## CuCoSnSe4 (Imma)
r2SCAN results
calculated lowest direct band-gap energy E_dir: 0.300 eV

## Y8Te3 (C2/m, No. 12), biaxial ε∥ = +2%, (100) plane
PET-OMAD-S (machine-learned potential) results
mean atomic volume: 29.4 Å³/atom

## CrPt2In (P4/mmm, No. 123), (001) biaxial strain, ε∥ = +2.4%, ε⊥ = 0
r2SCAN results
maximum spin magnetic moment on a single atom: 3.857 μB
strain energy per atom: 19.39 meV/atom
mean in-plane normal stress in the tension-positive convention: 7.401 GPa

## KAuSe2O8 (P-1, No. 2)
MACE-MPA-0 (machine-learned potential) results
ΔEf: -0.88 eV per atom

## Au4Pd4Ge (I4/mmm, No. 139)
PBEsol results
remark: without LO-TO splitting
highest phonon wavenumber at q = 0 (without LO–TO splitting): 186 1/cm

## C34H20F4O2 (P-1), at 4.5 GPa
r2SCAN+D3(BJ) results
length of lattice vector a: 5.803 angstrom
b: 8.705 angstrom
c-axis length: 11.03 angstrom
D_calc: 1.816 g/cm³
mean distance to the closest neighbouring atom: 1.172 angstrom
shortest C nearest-neighbour distance: 1.074 angstrom
expt.: C34H20F4O2 (P-1): a = 6.081, b = 9.267 Å (single crystal, 93.1 K, single-crystal X-ray diffraction, on the paper's own axes)

## vanadium(II) sulfide (P6_3mc, No. 186), AFM ↑↓↑↓
r2SCAN results
remark: doubtful
energy with respect to the calculation started from parallel spins: 50.58 meV per V atom

## Na3Mn2BiO6 (C2/m, No. 12), under 10 GPa pressure
r2SCAN-L results
maximum spin magnetic moment on a single atom: 3.507 μB